Calculated properties

hybrid DFT (HSE06) predicts that SnSi3 (space group P-4m2) (at 0.5 GPa) has a computed band gap of 0.75 eV.

r²SCAN-L predicts that Ba₄BiAsO₈ (space group Cmmm) (-1.5% uniaxial strain along [100]) has a strain energy E_s of 1.712 meV per atom and a uniaxial stress (+ tensile, − compressive) of -1.954 GPa.

DFT (r2SCAN) predicts that LiAgTe (space group F4̄3m) has a density of 5.624 g/cm3, a mean NN distance of 2.854 Å, a unit-cell edge length a of 6.591 Å and a mean Te-site bond distance (CN = 8) of 2.854 Å.

GAM gives In₅P₂Sb₃ (space group R3m) a volume of 33.5 Å³ per atom.

DFT (r2SCAN) predicts that LiAg₅Sb₂O₈ (space group P4̄) (remark: doubtful: so small a gap may close between the k-points) has a computed band gap of 0.05 eV.

DFT (r2SCAN) predicts that BaPdP (space group P6₃/mmc) (remark: doubtful) has a room-temperature resistivity of 32.9 μΩ-cm.

DFT (r2SCAN) predicts that Al₄GaN₅ (space group Immm) (-3.6% biaxial strain in the (001) plane) has a static dielectric constant κ of 18.0.

DFT (r2SCAN) gives TiGeSi (space group C2/m) (on the lattice of MoGeSi) a mean NN distance of 2.622 Å and a mean Ti-site bond distance (CN = 10) of 2.665 Å.

DFT (r2SCAN) predicts that Hf₃ZrPb₈ (space group Cm) has a DOS near E_F (about ±0.4 eV) of 0.409 states/eV per atom, a highest zone-center phonon frequency of the computed cell of 152.1 1/cm and a ZrPb₂–HfPb₂ mixing energy (Cmcm endmembers as reference) of 0.203 meV per atom.

hybrid DFT (HSE06) gives KPbIrH₆ (space group F4̄3m) a computed band gap of 3.09 eV.

DFT-PBEsol predicts that Sr₂IrAuC (space group P4/mmm) has a DOS near E_F (about ±0.2 eV) of 0.345 states/eV per atom, a Hill shear modulus of 37.46 GPa, an E_Hill of 96.43 GPa, an elastic stiffness coefficient c11 of 121.3 GPa, an elastic stiffness coefficient c12 of 24.62 GPa and an elastic stiffness coefficient c13 of 21.46 GPa.

rVV10 gives InS (space group P6̄m2) a lowest optical-branch frequency at the BZ center (negative for an imaginary mode) of 22.44 1/cm, an orientation-averaged phonon thermal conductivity at 300 K of 8.987 W/(m K), a lattice thermal conductivity perpendicular to the c axis at 300 K of 12.61 W/(m K) and an average lattice thermal conductivity of the isotopically pure crystal at 300 K of 9.052 W/(m K).

hybrid DFT (HSE06) gives Cd₄Zn₃S₆Se (space group R3m) (at 3 GPa) a volume of 22.5 Å³ per atom.

TASK predicts that Ra3SrS4 (space group Cmmm) has a computed band gap of 3.87 eV.

DFT-PBEsol gives In₂GaN₃ (space group P3̄m1) (+0.75% uniaxial strain along [0001]) a strain energy E_s of 0.654 meV per atom and a uniaxial stress (+ tensile, − compressive) of 2.610 GPa.

DFT (r2SCAN) gives Li₂PdAl (space group F4̄3m) a DOS near E_F (about ±0.2 eV) of 0.350 states/eV per atom, an average v_F of 8.937 10⁵ m/s, an orientationally averaged unscreened plasma frequency of 7.611 eV and an orientation-averaged ρλ product of 8.266 10⁻¹⁶ Ω m².

DFT (r2SCAN) predicts that CsMg₄P₂As (space group P4/mmm) has an effective mass of electrons of 0.36 m0.

hybrid DFT (HSE06) gives ScNbO₄ (space group F4̄3m) a computed band gap of 6.14 eV. In experiments on ScNbO4 (monoclinic wolframite-type, P2/c), the band gap is 4.8 eV (powder, UV-vis diffuse reflectance).

DFT-PBEsol predicts that MgScCu₂ (space group P6₃/mmc) has a DOS near E_F (about ±0.2 eV) of 0.759 states/eV per atom, a Hill shear modulus of 34.91 GPa, an E_Hill of 92.38 GPa, an elastic stiffness coefficient c11 of 130.2 GPa, an elastic stiffness coefficient c12 of 69.34 GPa and an elastic stiffness coefficient c13 of 55.92 GPa.

DFT-PBEsol predicts that MgBi₂HfO₆ (space group R3) has a volume of 13.4 Å³ per atom.

DFT-PBEsol predicts that Sr₂CaRuSe₆ (space group I4/m) has a formation enthalpy of -1.09 eV atom⁻¹.

PET-MAD-S 1.6+D3(BJ) (machine-learned potential) gives RhBr3 (space group C2/m) (at 2 GPa) a volume of 24.3 Å³ per atom.

DFT-PBEsol predicts that Hf₂ZrGa₃Al₆ (space group Fmmm) (+0.8% biaxial strain in the (001) plane) has a volume of 17.2 Å³ per atom.

PET-MAD-S 1.6 (machine-learned potential) gives Ag₄Au₂TaNbS₈ (space group P4̄m2) a θ_D^el of 173.9 K.

PET-MAD-S 1.6 (machine-learned potential) predicts that BaAu₃Si (space group Pm3̄m) has a formation enthalpy of -0.54 eV atom⁻¹.

hybrid DFT (HSE06) gives Ca₂N₂H (space group C2/c) a volume of 14.8 Å³ per atom.

GFN1-xTB (tight binding) gives In₄PAs₃ (space group Pm) (remark: without LO-TO splitting) a highest-frequency Γ mode without LO–TO splitting of 326 1/cm.

DFT (r2SCAN) gives Mg₅ScPd₃Zn₃ (space group Imm2) a formation enthalpy of -0.45 eV atom⁻¹.

rev-vdW-DF2 gives Ni₆HfAl (space group P6̄m2) a DOS near E_F (about ±0.2 eV) of 0.820 states/eV per atom.

DFT (r2SCAN) gives Sc₃Ru₂Ga (space group P4/mmm) a volume of 17.1 Å³ per atom.

mBEEF gives Lu₂Pd₂PBiO₂ (space group P4mm) a DOS near E_F (about ±0.2 eV) of 0.588 states/eV per atom.

DFT (r2SCAN) predicts that RbLiZnS2 (space group C2/c) has a volume of 22.3 Å³ per atom.